{"formula": "ordered RbBr0.2I0.8", "sg": "I4/mmm", "xc": "PET-MAD-S 1.6 (machine-learned potential)", "V/N [Å^3/atom]": 49.0}
{"formula": "cubic FeS2", "case": "at 15 GPa", "experimental value": "FeS2 (Pa-3) at ambient pressure: volume 13.24 Å³/atom (diffraction)", "xc": "LDA", "V/N [Å^3/atom]": 11.6}
{"formula": "D03 Fe3Al", "case": "+1.2% biaxial strain in the (111) plane", "xc": "PET-OMat-S (machine-learned potential)", "V/N [Å^3/atom]": 12.0}
{"formula": "Li2AlGaS3Se", "sg": "P1", "xc": "rVV10", "V/N [Å^3/atom]": 21.0}